CaV3O7 (Pnma): theory against experiment

### Volume
| source | value | notes |
|---|---|---|
| r2SCAN+U | 13.04 Å³/atom | calculated |
| r²SCAN | 13.01 Å³/atom | calculated |
| lab | 12.98 Å³/atom | 112 K, diffraction |
| lab | 13.07 Å³/atom | diffraction |